First-principles data

cubic Mg3ZnO4 (Pm-3m) (temperature: 300) was studied in DFT-r2SCAN, where its κL along c at 300 K (r2SCAN-BTE) equals 23.03 W/mK.

Within DFT-r2SCAN, chalcopyrite GaAlAs2 (I-42d) (temperature: 300) is found to have a κL along c at 300 K (r2SCAN-BTE) of 40.24 W/mK and an increase in κL from natural abundance to isotopically pure at 300 K in r2SCAN of 1.4 %. As measured, Al0.5Ga0.5As (alloy, F-43m) has a thermal conductivity of 11 W/(m K) (alloy).

HgZn3Se4 (P-43m) (temperature: 300, grain: 50) was studied in r²SCAN+rVV10, where its κL along c at 300 K (r2SCAN-BTE) equals 2.88 W/mK and its fraction of lattice thermal conductivity κL retained in 50 nm grains at 300 K in r2SCAN with van der Waals interactions equals 66 %.

triclinic CuAu3O6 (P1) (temperature: 300) was studied in DFT-r2SCAN, where its κL along c at 300 K (r2SCAN-BTE) equals 33.46 W/mK.

delafossite CuCoO2 (temperature: 300) was studied in DFT-r2SCAN, where its κL along c at 300 K (r2SCAN-BTE) equals 110.87 W/mK.

Within r²SCAN+rVV10, ZnBeSe2 (R3m) (temperature: 300) is found to have a κL along c at 300 K (r2SCAN-BTE) of 19.88 W/mK.

Within DFT-r2SCAN, zinc-blende GeC (F-43m) (temperature: 300) is found to have a κL along c at 300 K (r2SCAN-BTE) of 286.77 W/mK and an increase in κL from natural abundance to isotopically pure at 300 K in r2SCAN of 308.8 %.

rhombohedral Ru2Se3S (R-3) (temperature: 300) was studied in r²SCAN+rVV10, where its κL along c at 300 K (r2SCAN-BTE) equals 16.01 W/mK.

Within DFT-r2SCAN, monoclinic Hg2As3P (P2_1) (temperature: 300) is found to have a κL along c at 300 K (r2SCAN-BTE) of 0.70 W/mK.

Within DFT-r2SCAN, tetragonal Be2TeSe (I-42d) (temperature: 300) is found to have a κL along c at 300 K (r2SCAN-BTE) of 43.59 W/mK and an increase in κL from natural abundance to isotopically pure at 300 K in r2SCAN of 54.9 %.

Within DFT-r2SCAN, rhombohedral MgHfS3 (R3c) (temperature: 300) is found to have a κL along c at 300 K (r2SCAN-BTE) of 4.35 W/mK.

Within r²SCAN+rVV10, BiRhS (P213) (temperature: 300) is found to have a κL along c at 300 K (r2SCAN-BTE) of 29.63 W/mK.

Within DFT-r2SCAN, orthorhombic ZrSnO4 (Pmn2_1) (temperature: 300, grain: 20) is found to have a κL along c at 300 K (r2SCAN-BTE) of 20.54 W/mK.

Within DFT-r2SCAN, α-magnesium hydride (temperature: 300) is found to have a κL along c at 300 K (r2SCAN-BTE) of 47.84 W/mK.

Within r²SCAN+rVV10, Zn2SeS (R3m) (temperature: 300) is found to have a κL along c at 300 K (r2SCAN-BTE) of 17.53 W/mK and an increase in lattice thermal conductivity on isotopic purification at 300 K (dispersion-corrected r2SCAN) of 4.8 %.

monoclinic ZnSb2 (P2_1/c) (temperature: 300) was studied in DFT-r2SCAN, where its κL along c at 300 K (r2SCAN-BTE) equals 8.56 W/mK.

Within DFT-r2SCAN, rhombohedral CoRu3Sb9Te3 (R3) (temperature: 300, grain: 50) is found to have a κL along c at 300 K (r2SCAN-BTE) of 11.43 W/mK and a proportion of κ_lat remaining with grain-boundary scattering in 50 nm grains at 300 K (r²SCAN meta-GGA) of 29 %.

trigonal LaGaTeO6 (P312) (temperature: 300) was studied in DFT-r2SCAN, where its κL along c at 300 K (r2SCAN-BTE) equals 6.48 W/mK.

Within DFT-r2SCAN, Ti2CoCuSn2 (P-4m2) (temperature: 300) is found to have a κL along c at 300 K (r2SCAN-BTE) of 10.21 W/mK.

Tl2BaSnSe4 (P-421c) (temperature: 300) was studied in r²SCAN+rVV10, where its κL along c at 300 K (r2SCAN-BTE) equals 0.30 W/mK.

Within r²SCAN+rVV10, 2H-tungsten disulfide (P6_3/mmc) (temperature: 300) is found to have a κL along c at 300 K (r2SCAN-BTE) of 3.90 W/mK. Measurements on it find a thermal conductivity of 2.9 W/(m K) (along c, 295 K, frequency-domain thermoreflectance).

Within DFT-r2SCAN, CsIO3 (Pmn21) (temperature: 300) is found to have a κL along c at 300 K (r2SCAN-BTE) of 0.84 W/mK.

rhombohedral ZnBe4Te4Se (R3m) (temperature: 300) was studied in DFT-r2SCAN, where its κL along c at 300 K (r2SCAN-BTE) equals 18.43 W/mK.

Within r²SCAN+rVV10, Cs3AlSb2 (P21/c) (temperature: 300) is found to have a κL along c at 300 K (r2SCAN-BTE) of 0.26 W/mK.